Calculated properties

Nb3Te2 [I4/mmm], under biaxial strain of -2% in the (001) plane; r2SCAN+D3(BJ); atomic volume: 21.7 Å³/atom
MgSr2Zn [R3m]; DFT-PBEsol; atomic volume: 36.8 Å³/atom
SrLaCo [Cmcm]; HSEsol; atomic volume: 31.8 Å³/atom
AlB2-type tantalum diboride [P6/mmm], -3% strain applied along the [11-20] axis; WC; atomic volume: 8.9 Å³/atom; vs measured: unstrained TaB2 (P6/mmm): volume = 8.98 Å³/atom (diffraction)
Bi2Cs3Li3 [R-3m]; DFT (LDA); atomic volume: 37.5 Å³/atom
orthorhombic copper germanate [Pmma]; r2SCAN+D3(BJ) (remark: not the ground state); atomic volume: 11.7 Å³/atom; vs measured: volume = 11.95 Å³/atom (diffraction)
alpha-Rb2Te [Pnma]; SCAN+rVV10; atomic volume: 45.3 Å³/atom
Ca4Cu4SbAs3 [I4mm]; DFT (LDA); atomic volume: 19.0 Å³/atom